Computed values

Tl$_2$ClI (Amm2, #38)
functional: DFT (LDA)
calculated band gap: 1.5 eV

As2O5 (Fdd2), -2.4% biaxial strain in the (100) plane
functional: MACE-MPA-0 (machine-learned potential)
energy relative to the unstrained cell: 2.427 meV/atom
mean in-plane stress, positive in tension: -0.988 GPa

MgGeO$_3$ (C2/m, #12), [100] axis strained by +1.5%, remaining dimensions unchanged
functional: HSE06@PBE
calculated smallest direct gap: 4.475 eV
experiment: unstrained MgGeO3 (Pbca): optical gap = 5.68 eV (polycrystal, 295 K, diffuse reflectance)

LuFe$_2$O$_4$ (C2/m, #12)
functional: PW91
net magnetic moment: 0.0 μB per atom
experiment: LuFe2O4 (charge-ordered layered rhombohedral-derived, R-3m): saturation moment per atom = 0.4143 μB (magnetisation)